Ga2Al2PAs3 (space group Pmm2) was studied in r2SCAN+D3(BJ)-ATM, where its volume equals 22.0 Å³/atom.
Within r2SCAN, Ga4In2P3As3 (space group P3m1, #156) is found to have a mean electron mass of 0.07 m_e.
Within rMS-RPBEl, AlFe2B2 MAB phase is found to have a volume of 9.2 Å³/atom. As measured, it has a volume of 9.28 Å³/atom (diffraction).
Ni3Sc5 (space group P4/mmm, #123) was studied in r2SCAN, where its bulk modulus equals 84 GPa.
Within PET-OMat-S (machine-learned potential), Lu4SnC2As (space group P-6m2) is found to have a bulk modulus of 87 GPa.
Within r2SCAN, RbCsH4As2 (space group Pm, #6) is found to have a mean electron mass of 0.36 m_e.
GaAgFr2F6 (space group Fm-3m, #225) was studied in PBEsol, where its mean electron mass equals 0.38 m_e.
Within rMGGAC, IrTeI (space group P3m1) is found to have a mean electron mass of 0.82 m_e.
AlGa3N3Sb (space group Cm, #8) was studied in PBEsol, where its density of states within about 0.2 eV of the Fermi level equals 0.052 states/eV per atom.
AgCu2Mo (space group P4/mmm, #123) was studied in MACE-MPA-0 (machine-learned potential), where its elastic constant C44 equals 70.00 GPa, its Poisson's ratio (Hill average) equals 0.369, its longitudinal speed of sound in a polycrystal equals 4.620 km/s, its transverse speed of sound in a polycrystal equals 2.107 km/s and its elastic Debye temperature equals 290.7 K.
ScAl5N6 (space group P-4m2) was studied in PBEsol, where its elastic constant C33 equals 266.6 GPa, its elastic constant C44 equals 95.79 GPa, its Poisson's ratio (Hill average) equals 0.306, its longitudinal speed of sound in a polycrystal equals 9.586 km/s, its transverse speed of sound in a polycrystal equals 5.066 km/s and its elastic Debye temperature equals 756.7 K.
ZnCdK2F6 (space group Fm-3m, #225) was studied in HSE06, where its density equals 4.026 g/cm³, its mean distance to the nearest neighbour equals 2.243 Å, its lattice constant a equals 8.483 Å and its mean distance from the K site to its 12 nearest neighbours equals 3.001 Å.